Computed values

* (11-20)-oriented Sn₂SSe surface (R-3m), thickness t = 6.2 Å: hybrid DFT (HSE06) (remark: doubtful: the run may have ended in a false, metastable or unconverged electronic or spin state) work function 4.39 eV
* (11-20)-oriented diyttrium carbide electride surface, thickness t = 7.1 Å: DFT-PBEsol surface energy 1.37 J/m2
* (11-20)-oriented LiNbO3-type zinc metagermanate surface, thickness t = 10.2 Å: DFT-PBE surface energy 1.03 J/m2
* (11-20)-oriented InBP₂ surface (R3m), thickness t = 3.6 Å: PBEsol+D3(BJ) ionization potential 5.22 eV
* Fe3Co2Ni (P4/mmm), neutral Co-on-Ni antisite, 24-atom cell: DFT-PBEsol (remark: doubtful: the result may have an error that comes from the set-up or the analysis) mean outward shift of the defect site's first shell of neighbours -0.002 Å
* PdBa₂O₃, slab cut parallel to the (100) plane, approximately 10 Å thick, with Sr on the outermost Ba sites: DFT (r2SCAN) density of states within about 0.2 eV of the Fermi level 0.281 states/eV per atom
* Ir₃Te₅Se (Cm): DFT-PBEsol volume 22.6 Å³/atom
* AlGaN₂ (P3m1), V_Ga[0] center, supercell of 36 atoms: PBE+D3(BJ) net spin moment of the cell 3 μB, largest spin moment on one atom 0.228 μB
* rock-salt InN (Fm-3m), (110) surface, 9.8 Å film: DFT (LDA) (remark: doubtful: it includes the strain energy of another functional's geometry) surface energy 1.79 J/m2
* lautite (CuAsS) (Pnma): DFT (LDA) (remark: doubtful: it includes the strain energy of another functional's geometry) formation energy -0.19 eV/atom [experiment: formation enthalpy = -64.11 kJ/mol, or -0.2215 eV/atom (298 K, EMF with Cu+ solid electrolyte)]
* wurtzite zinc selenide (P6₃mc): HSE06@PBE computed band gap 2.43 eV [experiment: band gap = 2.8 eV (wurtzite)]
* (11-20)-oriented In₃P₂Sb surface (P3m1), thickness t = 6.5 Å: DFT-PBEsol mean distance to the nearest neighbour 2.581 Å, distance between the film's outermost nuclei 5.264 Å, shortest distance between two atoms 2.513 Å